LDA run on V₆PdPt (Pm-3, No. 200) finished: D(E) averaged from about 0.2 eV below to about 0.2 eV above EF = 1.523 states/eV per atom
N12 run on Cd₂Hg₃S₂Se₃ (Cm, No. 8), biaxial ε∥ = -3.6%, (100) plane finished: calculated energy gap = 0.00 eV
HSE06+BSE run on RbLiGeF₆ (P312, No. 149) finished: Eb (lowest direct exciton) = 3.211 eV, spectral position of the lowest-energy bright exciton = 6.391 eV, E_onset (α = 10 μm⁻¹) = 6.195 eV, reflectance R at λ = 589 nm = 3.282 %, index of refraction n for 589 nm light = 1.442
optB86b-vdW run on MnRh₂In (P4/mmm, No. 123), biaxial ε∥ = -1%, (001) plane finished: calculated energy gap = 0.00 eV
HSE run on Pb₃ZnTaNbO₉ (P3m1, No. 156) finished: mean atomic volume = 13.5 Å3/atom
GGA-PBEsol run on AgGaS₂ (R-3m, No. 166) finished: electron effective mass m* = 0.31 m0
GGA-PBEsol run on Y₃CuAg₂Ga₃ (P-62m, No. 189) finished: D(E) averaged from about 0.2 eV below to about 0.2 eV above EF = 0.529 states/eV per atom
GGA-PBEsol run on MnRhCoGe (F-43m) finished: Poisson's ratio (Voigt–Reuss–Hill average) = 0.337, polycrystalline longitudinal elastic wave velocity vl = 5.820 km/s, transverse elastic wave velocity in the polycrystal = 2.883 km/s, Debye temperature from elastic constants = 415.2 K
BEEF-vdW run on Rb₂NaBi (P6₃/mmc, No. 194), same cell size and shape as K₂NaBi finished: G_VRH = 8.48 GPa, Young's modulus E in the Hill approximation = 21.57 GPa, single-crystal elastic constant C11 = 28.51 GPa, single-crystal elastic constant C12 = 10.75 GPa, single-crystal elastic constant C13 = 8.26 GPa, single-crystal elastic constant C33 = 30.17 GPa
rVV10 run on C₃H₃BrO₂ (Cmc2₁, No. 36) finished: mean atomic volume = 11.6 Å3/atom; vs experiment: volume 12.60 Å³/atom (291 K, diffraction)
r²SCAN run on RhAl₇ (P-6m2, No. 187), under 10 GPa finished: D(E) averaged from about 0.2 eV below to about 0.2 eV above EF = 0.309 states/eV per atom
r²SCAN run on WMo2Ni (R-3m) finished: formation energy per atom = 0.39 eV atom⁻¹